Calculated properties

Q: What does r2SCAN+D3 give for Bi3Te3BrCl2 (space group P31m)?
A: The mean atomic volume is 34.0 Å3/atom.

Task: estimate the PBEsol+U+V (U and V by linear response) result for LiMoO₂ (space group R-3m) (element: Mo).
Answer: PBEsol+U+V max. site moment 1.67 Bohr magnetons

Q: What does optB86b-vdW give for BPN₂F₂ (space group P-42₁m)?
A: The formation energy per atom is -1.45 eV atom⁻¹.

Q: What does DD-r2SCANH with spin-orbit coupling give for 3R-MoSe₂ (space group R3m)?
A: The theoretical band gap is 1.37 eV.
As measured, MoSe2 (3-layer polytype, R3m) has an optical gap of 1.4 eV (nanostructure, 2 layers, 4 K, photoluminescence).

Task: estimate the DFT-PBE result for Li3La3Bi4 (space group I-43d).
Answer: magnetization M 0.00 Bohr magnetons per atom

Q: What does DFT-r2SCAN give for NiVS₂ (space group P-3m1) (spin-restricted)?
A: The crystal density is 5.41 g/cc, the cohesive energy Ec is 4.53 eV atom⁻¹ and the electronic density of states at the Fermi level N(EF) is 1.097 per eV per atom.

Q: What does DFT-r2SCAN give for the Mn₆Zn₂N (101) surface (space group I4/mmm)?
A: The surface energy σ is 1.52 J m-2.

Task: estimate the DFT-r2SCAN result for NaBa₂PuO₆ (space group P2₁/c) (species: H2O, start: crystal).
Answer: negative of the reaction energy for H₂O uptake 0.65 eV per molecule and first-step H₂O uptake by mass 24.0 %